LiRh2Zn in Fm-3m
functional: r2SCAN
largest local moment: 0.17 μB
saturation magnetisation μ_0M_s: 0.08 T
abs((N_↑ − N_↓)/(N_↑ + N_↓)) at E$_{F}$: 39 %
energy of the lowest non-ferromagnetic order relative to the ferromagnetic state: 2 meV per magnetic atom

RbPbLu$_{4}$Te$_{4}$ in P$\bar{3}$m1
functional: r2SCAN
shear modulus of elasticity: 26 GPa
Young's modulus: 65 GPa

CrRuO4 in I41md, tetragonal
functional: r2SCAN
formation enthalpy: -1.69 eV atom⁻¹

SrBe$_{2}$N$_{2}$ in I4/mcm
functional: the RPA on the volume (on PBEsol's orbitals)
RPA equilibrium volume: 11.84 A^3/atom
expt.: volume 11.93 Å³/atom (diffraction)

Tl$_{4}$CuO$_{2}$I$_{2}$ in Fmmm
functional: r²SCAN+rVV10
calculated smallest direct gap: 1.13 eV

Be$_{3}$Mn$_{2}$O$_{5}$ in Cmc2$_{1}$
functional: r²SCAN+U+rVV10
V/N: 8.8 A^3/atom

Lu$_{12}$Ni$_{2}$Sn$_{2}$Si in I4/mmm, ISPIN = 1
functional: r2SCAN
V/N: 24.6 A^3/atom

AgFeO$_{3}$ in P4/mbm
functional: r2SCAN
calculated VBM–CBM gap: 0.00 eV

Li$_{5}$FeN$_{3}$ in Cc
functional: r2SCAN
V/N: 9.0 A^3/atom

LiBaF3 in Pm-3m, compare: mixture
functional: PBE
equilibrium volume V$_{0}$ (GGA-PBE): 13.14 A^3/atom
energy of formation calculated with the PBE functional: -3.487 eV atom⁻¹

Ti$_{3}$O$_{3}$N$_{2}$ in Cmcm
functional: r²SCANh
calculated smallest direct gap: 2.70 eV
theoretical density: 4.02 g/cm3

PaMg$_{2}$ in I4/mmm
functional: r2SCAN
theoretical density: 6.58 g/cm3
E$_{coh}$: 3.10 eV atom⁻¹
electronic density of states at the Fermi level N(E$_{F}$): 1.174 per eV per atom